According to GGA-PBE, ordered In0.5Al0.5P0.5Sb0.5 [R3m, no. 160] has a density of states within about 0.4 eV of the Fermi level of 0.094 states/eV per atom.
At the r²SCAN level, VMn2PO7 [Cm, no. 8] (remark: doubtful: it includes the strain energy of another functional's geometry) shows a formation energy of -2.40 eV/atom.
According to GGA-PBE, a slab model of the (110) surface of MgO (film thickness ~10 Å) has an electron affinity of 2.54 eV.
In experiments on Ag2CsI3 (Pnma), the volume is 39.52 Å³/atom (diffraction). At the GGA-PBEsol level, Ag2CsI3 [Cmcm, no. 63] shows a volume of 38.6 Å³/atom.